dysprosium vanadate in I4_1/amd, No. 141 was studied in HSE06 hybrid DFT (remark: 4f levels left out), where its theoretical band gap equals 4.49 eV. Measurements on it find a band gap of 3.65 eV (powder, diffuse reflectance).
MgZn3S4 in P-43m was studied in HSE06 hybrid DFT, where its theoretical band gap equals 3.58 eV. Measurements on Zn0.75Mg0.25S (alloy, P63mc) find a band gap of 3.95 eV (film, 300 K, optical transmission).
Hg2F5 in P-1, No. 2 was studied in r2SCAN meta-GGA, where its theoretical band gap equals 0.52 eV.
CuCa2SrF8 in P-1, No. 2 was studied in HSE06 hybrid DFT, where its theoretical band gap equals 5.41 eV.
Sc3(SeO3)4F in P63 was studied in HSE06 hybrid DFT, where its theoretical band gap equals 5.81 eV.
Within HSE06 hybrid DFT, BeLi4Cl6 in Cc, No. 9 is found to have a theoretical band gap of 7.30 eV.
Within HSE06 hybrid DFT, CaMnF5 in P21/c is found to have a theoretical band gap of 3.96 eV.
Within HSE06 hybrid DFT, LiSiF5 in C2/c, No. 15 is found to have a theoretical band gap of 10.00 eV.
SmDyNBrCl2 in C2/m was studied in r²SCAN+rVV10 (remark: 4f levels left out), where its theoretical band gap equals 2.34 eV.
C10H12F6NO2P in P-1, No. 2 was studied in HSE06 hybrid DFT, where its theoretical band gap equals 2.98 eV.
Within r2SCAN meta-GGA, TaCs2ClF6 in C2/m, No. 12 is found to have a theoretical band gap of 3.66 eV.
Within HSE06 hybrid DFT, SrRb2GeCl6 in P2_1/c, No. 14 is found to have a theoretical band gap of 4.79 eV.